Simulation summary

1. AlAsIn2Sb2 in Imm2, No. 44, (001)-plane biaxial strain: -4.5%: PBE (remark: without LO-TO splitting) highest zone-center phonon 328 cm-1
2. 2H-silicon, -1.2% [1-100] uniaxial strain: modified Tersoff (force field) (remark: without LO-TO splitting) highest zone-center phonon 632 cm-1 [lab value: unstrained Si (4-layer polytype, P63/mmc): highest zone-centre phonon 516 cm⁻¹ (powder, Raman at room temperature)]
3. BiSSbTe2, isolated sheet: MACE-MPA-0 (machine-learned potential) (remark: without LO-TO splitting) highest zone-center phonon 221 cm-1
4. Ca2IN in R-3m, No. 166: PBEsol (remark: without LO-TO splitting) highest zone-center phonon 380 cm-1
5. NbSi4Ti3 in Pmmm, No. 47: PET-OMat-S (machine-learned potential) (remark: without LO-TO splitting) highest zone-center phonon 380 cm-1
6. HfNbO4 in Cmmm, No. 65: SevenNet-0 (machine-learned potential) (remark: without LO-TO splitting) highest zone-center phonon 650 cm-1
7. MgO2Zn in Pmma, No. 51, (100) in-plane biaxial strain of +2%, no out-of-plane cell relaxation: PBE+D3(BJ) (remark: without LO-TO splitting) highest zone-center phonon 507 cm-1
8. CaCdCl4 in C2/m, No. 12: PET-OMat-S+D3(BJ) (machine-learned potential) (remark: without LO-TO splitting) highest zone-center phonon 253 cm-1